formula & space group & case & functional & calculated band gap [eV] & expt. \\
\hline
inverse perovskite Ca$_{3}$SnO & - & - & r²SCAN & 0.2 & - \\
MnPd$_{2}$Pt$_{2}$Zn$_{3}$ & Pmmm & - & GGA-PBEsol & 0.0 & - \\
orthorhombic ZnGeN2 & Pna21 & - & HSE & 3.2 & band gap 3.2 eV (powder, diffuse reflectance at room temperature) \\
Ir$_{2}$ZnGa & P4/mmm & - & HISS & 0.0 & - \\
FeIr2Pt & I-4m2 & (100) surface, 3.8 Å film & HSE & 0.0 & - \\
diamond cubic silicon(311) slab & - & 16.4 Å slab, dangling bonds saturated with H & HISS & 1.8 & bulk Si (diamond cubic, Fd-3m): band gap 1.1 eV \\
Mo$_{2}$O$_{2}$ICl$_{7}$ & P1 & - & r²SCAN+rVV10 & 0.8 & - \\
MgYCo$_{2}$Cu$_{2}$ & Imm2 & - & r²SCAN & 0.0 & - \\
ScFeC$_{2}$(100) slab & P4/nmm & thickness t = 5.0 Å & HSE & 0.0 & - \\
Ba$_{3}$Au$_{3}$Ag$_{2}$ & Cmcm & - & HSE03 & 0.0 & - \\
SrNiGe2 & R-3m & (11-20) surface, 8.0 Å film & HSE & 0.0 & - \\
NbCo$_{3}$Al$_{2}$(110) slab & P4/mmm & thickness t = 7.8 Å & v2-sregTM & 0.0 & - \\
WMoSSe$_{3}$ & Pm & - & HSE06@PBE & 1.3 & - \\
NaHClBr(010) slab & Cm & thickness t = 4.4 Å & r²SCAN & 5.7 & - \\
Ca6CuPtAu & P312 & - & r²SCAN & 0.0 & - \\
RuCuZn$_{2}$ & - & film with its surfaces parallel to the (110) planes, thickness ~8 Å, Ag replacing the outermost Cu atoms & r²SCAN & 0.0 & - \\
F$_2$O$_4$SSeTl$_2$ & #6 & - & HSE & 4.4 & - \\
CsMgInAs$_{2}$(010) slab & C2/m & thickness t = 4.4 Å & N12-SX & 1.9 & - \\
In$_{5}$NP$_{3}$As(11$\bar{2}$0) slab & R3m & thickness t = 6.1 Å & TM & 0.7 & - \\
AuAsTe(110) slab & Pnma & thickness t = 8.5 Å & N12-SX & 0.0 & - \\
CoCuInBi(010) slab & Pmc2$_{1}$ & thickness t = 5.5 Å & HSE & 0.0 & - \\
CsAlSe$_{2}$ & C2/c & - & WC & 2.6 & - \\
PtGaSi & P4/nmm & (101) surface, 10.1 Å film & HSE & 0.0 & - \\
Sc$_{6}$SbSe$_{5}$(010) slab & C2/m & thickness t = 17.4 Å & HSE12s & 0.0 & - \\